| crystal | space group | system | lab value | method | remark | result |
|---|---|---|---|---|---|---|
| Ba2SeH2 | I4/mmm, no. 139 | (100) plane strained biaxially by +0.5% | - | PET-OMat-S+D3(BJ) (machine-learned potential) | - | strain energy per atom 0.287 meV atom⁻¹; half-trace of the in-plane stress tensor (compression negative) 0.387 GPa |
| RbGaH | R-3m, no. 166 | - | - | OFR2 | - | ΔH_f -0.20 eV atom⁻¹ |
| Ag2MnGeS4 | I-4, no. 82 | - | - | DFT-HSE06 | - | net magnetic moment μ 0.00 μB/atom |
| V3Zn6Al2Ga | C2/m, no. 12 | - | - | DFT-PBEsol | - | average volume per atom 13.5 Å³/atom |
| L12 TiNi3 | Pm-3m, no. 221 | - | TiNi3 (P63/mmc): formation enthalpy = -168.8 kJ/mol (298 K, direct synthesis calorimetry) | DFT-HSE06 | - | ΔH_f -0.41 eV atom⁻¹ |
| CsInS2 | C2/c, no. 15 | - | - | DD-r2SCANH+SOC | - | calculated energy band gap 4.62 eV |
| MoV | Pm-3m, no. 221 | - | - | DFT-PBEsol | - | average volume per atom 14.0 Å³/atom |
| ZrSnSeTe3 | P3m1, no. 156 | - | - | v2-sregTM | - | calculated energy band gap 0.00 eV |
| WSnO4 | Pnna | +2.25% biaxial strain in the (100) plane | unstrained WSnO4 (Pnna): volume = 13.65 Å³/atom (diffraction) | DFT-HSE06 | - | average volume per atom 14.3 Å³/atom |
| MnZnSi | I4/mmm, no. 139 | - | - | PBEsol+SOC | - | calculated energy band gap 0.00 eV |
| chalcopyrite CdGeP2 | I-42d, no. 122 | (001) plane strained biaxially by -1% | - | PET-OMat-S (machine-learned potential) | without LO-TO splitting | highest Γ-point phonon frequency 367 cm-1 |
| AgSnSb | F-43m, no. 216 | uniaxial strain ∥ [001]: +0.75% | - | DFT (LDA) | without LO-TO splitting | highest Γ-point phonon frequency 116 cm-1 |